Crystal; Symmetry; experimental value; Functional; Volume per atom [Å^3/atom]
Ta4AlC3 MAX phase; -; volume = 12.64 Å³/atom (293 K, diffraction); optB88-vdW; 12.9
SnP2S6; R3, no. 146; -; GGA-PBE; 27.2
cubic CaTiO3; Pm-3m; CaTiO3 (Pnma): volume = 11.17 Å³/atom (diffraction); PET-OMATPES (a learned potential that was trained on r2SCAN), at its own relaxed structure and not DFT's; 11.5
galena (PbS); Fm-3m; volume = 26.15 Å³/atom (diffraction); SCAN; 26.4
CrB-type PrNi; -; volume = 22.06 Å³/atom (diffraction); vdW-DF3-opt2; 21.7
α-sodium vanadium trioxide; -; NaVO3 (Cc): volume = 13.74 Å³/atom (diffraction); r2SCAN+rVV10; 13.4
Tl4PbTe3; I4/mcm; volume = 31.96 Å³/atom (diffraction); optB88-vdW; 33.5
tetragonal CsAuBr3 perovskite; I4/mmm, no. 139; -; revTPSS; 35.0